Calculations on the magnesium chromium oxide MgCrO4 [Cmcm] with PBEsol (remark: without LO-TO splitting) yield a highest phonon wavenumber at q = 0 (without LO–TO splitting) of 1000 cm-1.
With PBEsol, we obtain for Sn8SSe3Te4 [R-3m] (remark: without LO-TO splitting) a highest phonon wavenumber at q = 0 (without LO–TO splitting) of 150 cm-1.
Calculations on L12 FeCu3 [Pm-3m] with rVV10 (remark: not the ground state; without LO-TO splitting) yield a highest phonon wavenumber at q = 0 (without LO–TO splitting) of 246 cm-1.
Calculations on YScAlN3 [P3m1] (+1% uniaxial strain along [0001]) with PBEsol (remark: without LO-TO splitting) yield a highest phonon wavenumber at q = 0 (without LO–TO splitting) of 656 cm-1.
Calculations on NaLaVO4 [P4/nmm] (-2.25% uniaxial strain along [001], other dimensions held) with PBEsol (remark: not the ground state; doubtful; without LO-TO splitting) yield a highest phonon wavenumber at q = 0 (without LO–TO splitting) of 903 cm-1.
With PBEsol, we obtain for Hf4RhIn [P4/mmm] (remark: without LO-TO splitting) a highest phonon wavenumber at q = 0 (without LO–TO splitting) of 168 cm-1.
With r²SCAN, we obtain for the sodium iridium telluride NaIrTe2 [P63/mmc] ((0001)-plane biaxial strain: -0.75%) (remark: without LO-TO splitting) a highest phonon wavenumber at q = 0 (without LO–TO splitting) of 185 cm-1.
Calculations on MgCd2Se2Te [Imm2] with r²SCAN (remark: without LO-TO splitting) yield a highest phonon wavenumber at q = 0 (without LO–TO splitting) of 278 cm-1.
Calculations on the gallium aluminum phosphide GaAl4P5 [I-4m2] with MACE-MPA-0 (machine-learned potential) (remark: without LO-TO splitting) yield a highest phonon wavenumber at q = 0 (without LO–TO splitting) of 456 cm-1.
With r²SCAN, we obtain for AgIr7 intermetallic [P4/mmm] ((110)-plane biaxial strain: -1%) (remark: without LO-TO splitting) a highest phonon wavenumber at q = 0 (without LO–TO splitting) of 211 cm-1.
With r²SCAN, we obtain for Cu2InGaSe4 [I-42m] (remark: without LO-TO splitting) a highest phonon wavenumber at q = 0 (without LO–TO splitting) of 251 cm-1.
With r²SCAN, we obtain for Ti4Ir intermetallic [I4/m] (remark: without LO-TO splitting) a highest phonon wavenumber at q = 0 (without LO–TO splitting) of 279 cm-1.
With r²SCAN, we obtain for BeAl2Te3Se [P1] (+3% axial strain in the [100] direction) (remark: without LO-TO splitting) a highest phonon wavenumber at q = 0 (without LO–TO splitting) of 448 cm-1.
Calculations on the gallium aluminum nitride GaAl4N5 [Imm2] with r²SCAN (remark: without LO-TO splitting) yield a highest phonon wavenumber at q = 0 (without LO–TO splitting) of 802 cm-1.
Calculations on the zirconium silicide Zr2Si3 [Fdd2] with PET-OMAD-S (machine-learned potential) (remark: without LO-TO splitting) yield a highest phonon wavenumber at q = 0 (without LO–TO splitting) of 367 cm-1.
With PET-OMat-S (machine-learned potential), we obtain for LaPdCuZn [R3m] (-1.2% biaxial strain in the (11-20) plane) (remark: without LO-TO splitting) a highest phonon wavenumber at q = 0 (without LO–TO splitting) of 199 cm-1.
With PET-OMat-S (machine-learned potential), we obtain for the sodium cadmium phosphide NaCdP [P-6m2] (remark: without LO-TO splitting) a highest phonon wavenumber at q = 0 (without LO–TO splitting) of 280 cm-1.
With PBEsol, we obtain for the lutetium indium selenide LuInSe2 [R3m] ((0001)-plane biaxial strain: -0.5%) (remark: without LO-TO splitting) a highest phonon wavenumber at q = 0 (without LO–TO splitting) of 166 cm-1.
Calculations on YAl2InO6 [R-3] with r²SCAN (remark: without LO-TO splitting) yield a highest phonon wavenumber at q = 0 (without LO–TO splitting) of 683 cm-1.
With PBEsol, we obtain for Cu2MnSiSe4 [I-42m] (remark: without LO-TO splitting) a highest phonon wavenumber at q = 0 (without LO–TO splitting) of 390 cm-1.
With PBEsol, we obtain for ScCdNi4 [F-43m] (-1% uniaxial strain along [001]) (remark: without LO-TO splitting) a highest phonon wavenumber at q = 0 (without LO–TO splitting) of 357 cm-1.
With PET-OMAD-S (machine-learned potential), we obtain for the titanium nitride TiN (remark: without LO-TO splitting) a highest phonon wavenumber at q = 0 (without LO–TO splitting) of 533 cm-1.
Calculations on HfZrPt2Ga4 intermetallic [Amm2] (at a pressure of 16 GPa) with MACE-MPA-0 (machine-learned potential) (remark: without LO-TO splitting) yield a highest phonon wavenumber at q = 0 (without LO–TO splitting) of 277 cm-1.
Calculations on Sc2Mn2Ni3Rh intermetallic [Fmmm] with r²SCAN (remark: without LO-TO splitting) yield a highest phonon wavenumber at q = 0 (without LO–TO splitting) of 289 cm-1.
With PET-OMat-S (machine-learned potential), we obtain for CaCoS2O8 [C2/m] (remark: without LO-TO splitting) a highest phonon wavenumber at q = 0 (without LO–TO splitting) of 1164 cm-1.
With r²SCAN, we obtain for SnGeO4 [P-421m] (remark: without LO-TO splitting) a highest phonon wavenumber at q = 0 (without LO–TO splitting) of 815 cm-1.
Calculations on KClF6 [R-3] (+1.5% axial strain in the [11-20] direction) with r²SCAN (remark: without LO-TO splitting) yield a highest phonon wavenumber at q = 0 (without LO–TO splitting) of 573 cm-1.
With PBEsol, we obtain for Cs2SiCl5I [I4mm] (remark: without LO-TO splitting) a highest phonon wavenumber at q = 0 (without LO–TO splitting) of 408 cm-1.
Calculations on the lead cadmium tin selenide PbCdSn2Se4 [P2/m] with r²SCAN (remark: without LO-TO splitting) yield a highest phonon wavenumber at q = 0 (without LO–TO splitting) of 154 cm-1.
When Si0.5Ge0.5 (diamond-type random alloy, Fd-3m) is measured, the highest zone-centre phonon is 490 cm⁻¹ (film, 300 K, Raman scattering). Calculations on SiGe [Pnnm] with PET-OMAD-S (machine-learned potential) (remark: without LO-TO splitting) yield a highest phonon wavenumber at q = 0 (without LO–TO splitting) of 462 cm-1.
Calculations on the potassium indium sulfide KInS [Cmcm] with PET-MAD-S 1.6 (machine-learned potential) (remark: without LO-TO splitting) yield a highest phonon wavenumber at q = 0 (without LO–TO splitting) of 259 cm-1.
With HSE06, we obtain for TaV3Si2C2 [P3m1] (remark: without LO-TO splitting) a highest phonon wavenumber at q = 0 (without LO–TO splitting) of 692 cm-1.